Computed values

RuB₂ [#59]
functional: r²SCAN
lattice constant a: 2.870 Å
lattice constant b: 4.646 Å
lattice constant c: 4.040 Å
density: 7.564 g/cm³
mean distance to the nearest neighbour: 1.933 Å
mean distance from B to its 3 nearest neighbours: 1.862 Å
measured: a = 2.865 Å (neutron powder diffraction, on the paper's own axes), density = 7.567 g/cm³ (X-ray)

TiIr₂ [#12]
functional: r²SCAN
lattice constant a: 8.588 Å
lattice constant b: 3.896 Å
lattice constant c: 5.409 Å
density: 16.46 g/cm³
mean distance to the nearest neighbour: 2.676 Å
β of the conventional cell: 105.5 °

Y3PTe2 [P-3m1]
functional: r²SCAN
lattice constant a: 4.188 Å
lattice constant c: 10.70 Å
density: 5.650 g/cm³
mean distance to the nearest neighbour: 2.936 Å
mean distance from P to its 6 nearest neighbours: 2.809 Å

cubic perovskite SrNbO3 [Pm-3m]
functional: r²SCAN
lattice constant a: 4.038 Å
density: 5.764 g/cm³
mean distance to the nearest neighbour: 2.186 Å
mean distance from Sr to its 12 nearest neighbours: 2.855 Å
measured: a = 4.023 Å (cubic perovskite)

Ca₂Cu₂AsSb [#51]
functional: r²SCAN
lattice constant a: 8.147 Å
lattice constant b: 4.297 Å
lattice constant c: 7.453 Å
density: 5.142 g/cm³
mean distance to the nearest neighbour: 2.677 Å
mean distance from Ca to its 12 nearest neighbours: 3.212 Å

Ga₂TeSe, ultrathin sheet, two layers, turned 180°, Se over Te
functional: r2SCAN+D3(BJ)
lattice constant a: 3.913 Å
mean distance to the nearest neighbour: 2.496 Å
height between the outermost atoms: 13.81 Å
spacing of the two layers' centres: 8.963 Å

Nb2RuCo3 [R-3m]
functional: GGA-PBEsol
lattice constant a: 4.740 Å
lattice constant c: 11.97 Å
density: 9.914 g/cm³
mean distance to the nearest neighbour: 2.517 Å
mean distance from Co to its 6 nearest neighbours: 2.387 Å

Co2Al2Ge [P-3m1]
functional: r²SCAN
lattice constant a: 3.942 Å
lattice constant c: 4.903 Å
density: 6.152 g/cm³
mean distance to the nearest neighbour: 2.407 Å
mean distance from Ge to its 6 nearest neighbours: 2.380 Å

NpO₂F₂, ultrathin sheet, two layers, parallel, O over O
functional: rev-vdW-DF2
lattice constant a: 4.187 Å
mean distance to the nearest neighbour: 2.032 Å
height between the outermost atoms: 10.20 Å
spacing of the two layers' centres: 6.643 Å

NiSnSb₂ [#156]
functional: r²SCAN
lattice constant a: 4.145 Å
lattice constant c: 7.565 Å
density: 6.211 g/cm³
mean distance to the nearest neighbour: 2.567 Å
mean distance from Sb to its nearest neighbour: 2.487 Å

Ba₂MgCu₃Sb₄ [#115]
functional: GGA-PBEsol
lattice constant a: 4.683 Å
lattice constant c: 11.00 Å
density: 6.724 g/cm³
mean distance to the nearest neighbour: 2.855 Å
mean distance from Sb to its 4 nearest neighbours: 2.727 Å

chalcopyrite CuInSe₂ [#122]
functional: r²SCAN
lattice constant a: 5.805 Å
lattice constant c: 11.67 Å
density: 5.679 g/cm³
mean distance to the nearest neighbour: 2.473 Å
mean distance from In to its 4 nearest neighbours: 2.621 Å
measured: a = 5.782, c = 11.62 Å (tetragonal), density = 5.77 g/cm³ (chalcopyrite)

Ba₂CaMgCd₂Sb₂As₂ [#8]
functional: HSE
lattice constant a: 18.54 Å
lattice constant b: 4.510 Å
lattice constant c: 7.134 Å
density: 5.329 g/cm³
mean distance to the nearest neighbour: 2.953 Å
β of the conventional cell: 90.51 °

La₂Ir₂Zn [#71]
functional: r²SCAN
lattice constant a: 4.303 Å
lattice constant b: 5.950 Å
lattice constant c: 8.606 Å
density: 10.97 g/cm³
mean distance to the nearest neighbour: 2.780 Å
mean distance from La to its 15 nearest neighbours: 3.373 Å

KNaPo [#129]
functional: HSE
lattice constant a: 5.155 Å
lattice constant c: 8.522 Å
density: 3.975 g/cm³
mean distance to the nearest neighbour: 3.356 Å
mean distance from Po to its 9 nearest neighbours: 3.518 Å

BaMg₂Pt [#63]
functional: GGA-PBEsol
lattice constant a: 4.404 Å
lattice constant b: 11.49 Å
lattice constant c: 8.133 Å
density: 6.147 g/cm³
mean distance to the nearest neighbour: 2.862 Å
mean distance from Pt to its 6 nearest neighbours: 2.764 Å

Ti₄Mo [#87]
functional: r²SCAN
lattice constant a: 7.254 Å
lattice constant c: 3.207 Å
density: 5.658 g/cm³
mean distance to the nearest neighbour: 2.665 Å
mean distance from Mo to its 8 nearest neighbours: 2.665 Å

Fe₂InS₂ [#139]
functional: GGA-PBEsol
lattice constant a: 3.615 Å
lattice constant c: 12.57 Å
density: 5.874 g/cm³
mean distance to the nearest neighbour: 2.366 Å
mean distance from Fe to its 4 nearest neighbours: 2.149 Å

AlB2-type MgB₂ [#191]
functional: r²SCAN
lattice constant a: 3.069 Å
lattice constant c: 3.497 Å
density: 2.673 g/cm³
mean distance to the nearest neighbour: 2.011 Å
mean distance from Mg to its 12 nearest neighbours: 2.489 Å
measured: a = 3.086, c = 3.524 Å (powder, 298 K, X-ray diffraction), density = 2.63 g/cm³ (hexagonal, theoretical density)

ErHCl, ultrathin sheet
functional: rVV10
lattice constant a: 3.803 Å
height between the outermost atoms: 6.186 Å

RbGaAsH [#186]
functional: HSE
lattice constant a: 4.096 Å
lattice constant c: 12.80 Å
density: 4.128 g/cm³
mean distance to the nearest neighbour: 2.128 Å
mean distance from Ga to its nearest neighbour: 1.640 Å

MnSeTe, ultrathin sheet, two layers, parallel, Se over Te
functional: r2SCAN+rVV10
lattice constant a: 3.654 Å
mean distance to the nearest neighbour: 2.557 Å
height between the outermost atoms: 9.775 Å
spacing of the two layers' centres: 6.779 Å

wurtzite-derived Zn₂PN₃
functional: HSE
lattice constant a: 9.361 Å
lattice constant b: 5.464 Å
lattice constant c: 4.921 Å
density: 5.377 g/cm³
mean distance to the nearest neighbour: 1.755 Å
mean distance from Zn to its 4 nearest neighbours: 2.045 Å
measured: a = 9.378, b = 5.477, c = 4.924 Å (powder X-ray diffraction, on the paper's own axes)

Y₄O [#15]
functional: r²SCAN
lattice constant a: 11.76 Å
lattice constant b: 5.288 Å
lattice constant c: 10.46 Å
density: 4.253 g/cm³
mean distance to the nearest neighbour: 2.194 Å
β of the conventional cell: 116.8 °

LuCuSi [#194]
functional: r²SCAN
lattice constant a: 4.068 Å
lattice constant c: 7.299 Å
density: 8.464 g/cm³
mean distance to the nearest neighbour: 2.557 Å
mean distance from Lu to its 12 nearest neighbours: 2.974 Å
measured: a = 4.13, c = 7.04 Å (diffraction)

TiTaRuCo₃ [#160]
functional: r²SCAN
lattice constant a: 4.728 Å
lattice constant c: 11.98 Å
density: 10.88 g/cm³
mean distance to the nearest neighbour: 2.504 Å
mean distance from Co to its 6 nearest neighbours: 2.382 Å

SmInTe2 [R-3m]
functional: GGA-PBEsol
lattice constant a: 4.414 Å
lattice constant c: 23.11 Å
density: 6.651 g/cm³
mean distance to the nearest neighbour: 3.173 Å
mean distance from Te to its 6 nearest neighbours: 3.194 Å

Fe₂NiGa inverse Heusler alloy
functional: GGA-PBEsol
lattice constant a: 5.666 Å
density: 8.765 g/cm³
mean distance to the nearest neighbour: 2.454 Å
mean distance from Ga to its 8 nearest neighbours: 2.454 Å
measured: a = 5.776 Å (inverse Heusler, Hg2CuTi type, XRD refinement)

Au₄Ni [#139]
functional: GGA-PBEsol
lattice constant a: 2.894 Å
lattice constant c: 18.67 Å
density: 17.98 g/cm³
mean distance to the nearest neighbour: 2.721 Å
mean distance from Au to its 12 nearest neighbours: 2.840 Å

MnIrPt₂ [#123]
functional: GGA-PBEsol
remark: not the ground state
lattice constant a: 3.813 Å
lattice constant c: 3.887 Å
density: 18.72 g/cm³
mean distance to the nearest neighbour: 2.697 Å
mean distance from Ir to its 12 nearest neighbours: 2.714 Å

BiTaO₄ [#13]
functional: r²SCAN
lattice constant a: 5.281 Å
lattice constant b: 5.662 Å
lattice constant c: 5.404 Å
density: 9.390 g/cm³
mean distance to the nearest neighbour: 2.011 Å
β of the conventional cell: 96.58 °
measured: BiTaO4 (phase not stated): density = 9.149 g/cm³ (from XRD lattice parameters)

Al2Te3 [I41md]
functional: HSE
lattice constant a: 7.739 Å
lattice constant c: 11.98 Å
density: 4.043 g/cm³
mean distance to the nearest neighbour: 2.601 Å
mean distance from Al to its 4 nearest neighbours: 2.640 Å
measured: Al2Te3 (disordered-vacancy wurtzite type, P63mc): density = 4.54 g/cm³